{"compound": "BiGaO2Te", "space_group": "I4mm, #107", "system": "using the BiInO2Te cell parameters", "method": "AM05", "N(E) within ~0.2 eV of EF [states/eV per atom]": 0.245}
{"compound": "FeS", "space_group": "P4/nmm", "system": "-0.8% biaxial strain in the (001) plane", "method": "DFT (LDA)", "mean atomic volume [Å^3/atom]": 14.9, "observed": "unstrained FeS (P4/nmm): volume 16.98 Å³/atom (diffraction)"}
{"compound": "Ba2LaNbO6", "space_group": "C2/m, #12", "method": "PET-OMAD-S (machine-learned potential)", "mean atomic volume [Å^3/atom]": 16.1, "observed": "volume 15.61 Å³/atom (300 K, diffraction)"}
{"compound": "Si3CSn2", "space_group": "P3m1, #156", "system": "(0001) plane strained biaxially by +1.5%", "method": "rev-vdW-DF2", "mean atomic volume [Å^3/atom]": 21.6}
{"compound": "HfSn3O8", "space_group": "P2/m, #10", "system": "+2.4% biaxial strain in (001), no Poisson relaxation", "method": "PET-MAD-S 1.6 (machine-learned potential)", "energy difference ΔE with respect to the unstrained lattice [meV/atom]": 21.00, "mean biaxial stress (tension positive) [GPa]": 10.81}
{"compound": "TaMo", "space_group": "Cmmm, #65", "method": "DFT (r2SCAN)", "polycrystalline transverse sound velocity [km/s]": 2.332, "θD from elastic constants [K]": 305.8}
{"compound": "Y3GaO6", "space_group": "R3, #146", "method": "SevenNet-0 (machine-learned potential)", "G_Hill [GPa]": 57.21, "VRH-averaged elastic modulus E [GPa]": 151.2, "C11 [GPa]": 253.1, "C12 [GPa]": 134.6, "C13 [GPa]": 93.76, "C33 [GPa]": 165.4}
{"compound": "Sn4GeSi3", "space_group": "Pm", "method": "DFT-PBE", "ΔEf [eV per atom]": 0.15}
{"compound": "beta-quartz silicon(IV) oxide", "method": "mBJ", "calculated bandgap [eV]": 8.27, "observed": "SiO2 (amorphous, fused silica): band gap 9.0 eV (298 K)"}
{"compound": "hcp osmium", "system": "(11-20) plane strained biaxially by +3%", "method": "DFT-PBE", "lowest zone-centre optic mode frequency (negative when imaginary) [cm⁻¹]": 144.1}
{"compound": "Mg6CdZnO8", "space_group": "P4/mmm, #123", "system": "[001] axis strained uniaxially by +2%", "method": "DFT-PBEsol", "effective mass of electrons [m_e]": 0.26}
{"compound": "PdNi6Al", "space_group": "P4/mmm", "system": "-1.6% biaxial strain in the (001) plane", "method": "DFT-PBEsol", "magnetization M [μ_B/atom]": 0.29}
{"compound": "WMo3SeTe7", "space_group": "Pm", "system": "+2.4% biaxial strain in the (001) plane", "method": "r²SCAN+D3(BJ)", "maximum distance from Te to its first-shell neighbors [Å]": 2.848, "strain component in the direction normal to (001) [%]": -3.101}
{"compound": "LaTiAl2O6", "space_group": "I-42m, #121", "method": "MACE-MPA-0+D3(BJ) (machine-learned potential)", "ΔEf [eV per atom]": -3.19}
{"compound": "InAgAu2Sn2", "space_group": "Immm", "system": "on the lattice of InCuAu2Sn2", "method": "DFT-PBE", "N(E) within ~0.2 eV of EF [states/eV per atom]": 0.379}
{"compound": "CuBiH4", "space_group": "Cmmm", "method": "SevenNet-l3i5 (machine-learned potential)", "remark": "doubtful: it relaxed to a cell whose proportions differ from the given one's by over 8%", "G_Hill [GPa]": 15.78, "VRH-averaged elastic modulus E [GPa]": 43.80, "Voigt-Reuss-Hill Poisson ratio ν_VRH": 0.388, "polycrystalline P-wave velocity [km/s]": 3.452, "polycrystalline transverse sound velocity [km/s]": 1.479, "θD from elastic constants [K]": 226.4}